DFT results

formula	space group	case	theory	remark	result	measured
HgCd3S2Te2	P3m1, No. 156	ε = +2% along [0001], all other strain components zero	DFT-PBEsol	-	lowest q = 0 optical phonon frequency ν_opt (minus sign if imaginary) 20.48 cm-1	-
Ga2TeSe	P-6m2, No. 187	-1.2% [11-20] uniaxial strain	PET-OMAD-S+D3(BJ) (machine-learned potential)	without LO-TO splitting	highest Γ-point phonon frequency 298 cm-1	-
Ga2LiRbS4	I-4, No. 82	-	DFT-PBEsol	-	C33 30.88 GPa; C44 14.34 GPa; Poisson's ratio (Hill) 0.319; aggregate compressional wave velocity V_P 3.954 km/s; polycrystalline shear wave velocity 2.040 km/s; Debye temperature from elastic constants 238.3 K	-
SnMn2O4	Cmmm, No. 65	-	PBEsol+SOC	-	largest local spin magnetic moment μ_spin 4.367 μB; maximum absolute site-resolved orbital moment m_orb 0.002 μB	-
PdRuSi2	Fm-3m, No. 225	constrained to the RuPdGa2 lattice	hybrid DFT (HSE06)	-	DOS within ~0.2 eV of E_F 0.717 states/eV per atom; avg. Fermi velocity v_F 4.709 10⁵ m/s	-
Sn2CuBa	R-3m, No. 166	-	DFT (r2SCAN)	-	volumetric mass density 6.486 g/cm³; ⟨d_NN⟩ 2.916 Å; lattice parameter a 4.448 Å; cell parameter along the c axis 19.65 Å; average Cu-site bond length (6 nearest neighbors) 2.723 Å	-
SiSSe	C2/m, No. 12	under 3 GPa	r²SCAN+D3(BJ)	-	lowest q = 0 optical phonon frequency ν_opt (minus sign if imaginary) 91.36 cm-1	-
In2PAs	Pmn21	-	PET-OMAD-S (machine-learned potential)	-	directionally averaged lattice thermal conductivity κ_L at 300 K 26.27 W/(m K); direction-averaged lattice contribution to the thermal conductivity at 300 K with every element isotopically pure 26.34 W/(m K)	-
MoNbW8	P-1, No. 2	(001) plane strained biaxially by -4.5%	DFT (r2SCAN)	-	lattice parameter a 5.035 Å; cell parameter along the b axis 5.036 Å; cell parameter along the c axis 6.518 Å; volumetric mass density 18.05 g/cm³; ⟨d_NN⟩ 2.632 Å; d_min(Nb–first shell) 2.642 Å	-
NiSi2	Fm-3m, No. 225	+2% [110] uniaxial strain	optB88-vdW	-	atomic volume 14 Å^3/atom	unstrained NiSi2 (Fm-3m): volume = 13.17 Å³/atom (diffraction)
GaAl5P6	P-4m2	at 1 GPa	M08-SO	-	computed band gap E_g 4.0 eV	-
CdLi2I4	Cmmm, No. 65	-	r²SCAN+D3(BJ)	without LO-TO splitting	highest Γ-point phonon frequency 270 cm-1	-
WLuMgCaO6	Cm, No. 8	-	DFT-PBEsol	-	ΔE_f -2.7 eV per atom	-
CdAg2Zn	C2/m	-	DFT-PBEsol	-	DOS within ~0.4 eV of E_F 0.249 states/eV per atom; highest zone-center phonon frequency of the computed cell 181.0 cm-1	-
B1 InAs	-	(001) plane strained biaxially by -1%	DFT (r2SCAN)	without LO-TO splitting	highest Γ-point phonon frequency 130 cm-1	unstrained InAs (F-43m): highest zone-centre phonon = 217 cm⁻¹ (at room temperature, by Raman scattering)
AgSbF4	P4/mmm	-	DFT (r2SCAN)	-	computed band gap E_g 2.2 eV	-